First-principles data

| compound | space group | system | theory | result | experiment |
|---|---|---|---|---|---|
| sudovikovite (PtSe2) | - | - | r2SCAN+D3(BJ) | volume 20.9 Å³/atom | volume 20.18 Å³/atom (diffraction) |
| monoclinic Sn9Ge3Si8 | #5 | [001] axis strained uniaxially by +1% | r²SCAN | energy relative to the unstrained cell 0.646 meV/atom; uniaxial stress, positive in tension 0.812 GPa | - |